| Compound | Symmetry | experiment | Functional | Remark | ΔHf [eV/atom] |
|---|---|---|---|---|---|
| ZrSiO₄ | R-3m | ZrSiO4 (phase not stated): formation enthalpy -2036 kJ/mol, or -3.517 eV/atom (298 K) | r2SCAN | - | -2.65 |
| Ag₃SO₃F₃ | R3 | - | AM05 | - | -0.94 |
| BaCuTeO₆ | P-31m | - | r2SCAN | - | -1.19 |
| Hf₄NbMoN₆ | Amm2 | - | PBEsol | - | -1.52 |
| Co9AuSn2 | P-3m1 | - | LDA | doubtful: it includes the strain energy of another functional's geometry | 0.16 |
| FeAl₁₂ | Im-3 | - | SevenNet-l3i5 (machine-learned potential) | - | -0.12 |
| Sr₃Ga₂Cu₂O₅Se₂ | I4/mmm | - | SevenNet-l3i5 (machine-learned potential) | - | -1.79 |
| Na₄UO₅ | I4/m | formation enthalpy -2457 kJ/mol (298.15 K, assessed value quoted from a thermodynamic review) | PBEsol | - | -2.34 |
| Pt2Al3 | P63/mmc | Pt2Al3 (P-3m1): formation enthalpy -475 kJ/mol, or -0.9846 eV/atom (quoted from the de Boer and Pretorius compilations) | r2SCAN | - | -0.92 |
| RhPt₈ | I4/mmm | - | MACE-MPA-0 (machine-learned potential) | - | -0.01 |
| Sc2CoNiO6 | P21/c | - | PBEsol | - | -2.30 |
| Ru₂NiAl₃ | P4/mmm | - | PBEsol | - | -0.68 |
| Ga3B3As4Sb2 | P3m1 | - | r2SCAN | - | -0.02 |
| ZrSeTe | P1 | - | TM | doubtful: it includes the strain energy of another functional's geometry | -1.16 |
| Cu₈SiGe₃S₁₂ | P1 | - | PBEsol | - | -0.35 |
| KRuO₃ | Pm-3m | - | LAK | - | -1.41 |
| Ba₃ScRu₂O₉ | P-3m1 | - | PBEsol | - | -2.39 |
| Mg₃AlN₃ | P6₃/mmc | - | PET-OMat-S (machine-learned potential) | - | -0.64 |
| TaCoNi₂ | I4/mmm | - | RPA@r2SCAN | - | -0.23 |
| Ga2Bi2S5 | P-3m1 | - | optB88-vdW | doubtful: it includes the strain energy of another functional's geometry | -0.54 |
| Ga3BP2Sb2 | Cm | - | r2SCAN | - | -0.16 |
| CaPtGe₂ | R-3m | - | r2SCAN | - | -0.72 |
| Ag₂S₃ | Immm | - | rev-vdW-DF2 | doubtful: it includes the strain energy of another functional's geometry | 0.17 |
| Pb₂FeNbO₆ | Fm-3m | - | HSE06 | not the ground state | -1.86 |